Simulation summary

When Cd$_2$SiS$_4$ (I-42m, #121) is calculated with r²SCAN+rVV10, the incompressibility is 39 GPa.
When Pb (Fm-3m) is measured, the bulk modulus is 41 GPa (approximate value). When face-centered cubic lead is calculated with r²SCAN+rVV10, the incompressibility is 47 GPa.
When Mg6GaGe2 (P-62m) is calculated with r²SCAN+rVV10, the incompressibility is 57 GPa.
We ran r²SCAN+U on Mn$_3$Fe$_4$(PO$_4$)$_6$ (P-1, #2) and found that its incompressibility is 119 GPa.
When NaAsS$_2$ (P2$_1$/c, #14) is calculated with r²SCAN+rVV10, the incompressibility is 23 GPa.
We ran r²SCAN+rVV10 on Rh$_2$InAs (P2$_1$/c, #14) and found that its incompressibility is 151 GPa.
When Rh$_2$Ag (P-3m1, #164) is calculated with DFT (r2SCAN), the incompressibility is 196 GPa.
We ran r²SCAN+rVV10 on InGa$_7$As$_8$ (F-43m, #216) and found that its incompressibility is 72 GPa.
When Gd$_3$ONSe$_2$ (C2/m, #12) is calculated with DFT (r2SCAN), the incompressibility is 75 GPa.
When spinel MgRh2O4 (Fd-3m) is calculated with DFT (r2SCAN), the incompressibility is 188 GPa.
Experimentally, FeSi (P213) has a bulk modulus of 176 GPa (B20, single crystal, single-crystal X-ray diffraction). We ran DFT-LDA on ε-iron monosilicide (P2$_1$3, #198) and found that its incompressibility is 251 GPa.
We ran r²SCAN+rVV10 on Bi3TaO7 (P-1) and found that its incompressibility is 87 GPa.
We ran DFT (r2SCAN) on SbSiTe3 (R-3) and found that its incompressibility is 17 GPa.
When PbCuAsS3 (Pmn21) is calculated with DFT (r2SCAN), the incompressibility is 31 GPa.
We ran DFT (r2SCAN) on La$_2$SnO$_5$ (P2$_1$/c, #14) and found that its incompressibility is 117 GPa.
We ran DFT (r2SCAN) on trivanadium tetrasulfide (C2/m, #12) and found that its incompressibility is 84 GPa.
When KCuO (I4/mmm, #139) is calculated with r²SCAN+U, the incompressibility is 36 GPa.
We ran DFT (r2SCAN) on PdIr$_2$F$_9$ (P-1, #2) and found that its incompressibility is 51 GPa.
We ran r²SCAN+rVV10 on La$_5$RhIn$_2$ (Pbam, #55) and found that its incompressibility is 46 GPa.
When Si(SO$_4$)$_2$ (C2/c, #15) is calculated with r²SCAN+rVV10, the incompressibility is 23 GPa.
When Bi$_5$Ru$_2$O$_{12}$ (C2/m, #12) is calculated with DFT (r2SCAN), the incompressibility is 118 GPa.
When As$_2$S$_2$O$_9$ (P2$_1$/c, #14) is calculated with DFT (r2SCAN), the incompressibility is 11 GPa.
We ran r²SCAN+rVV10 on Cu$_3$VTe$_2$S$_2$ (Cmm2, #35) and found that its incompressibility is 44 GPa.
When SrCaMn(PO$_4$)$_2$ (P-1, #2) is calculated with r²SCAN+U, the incompressibility is 80 GPa.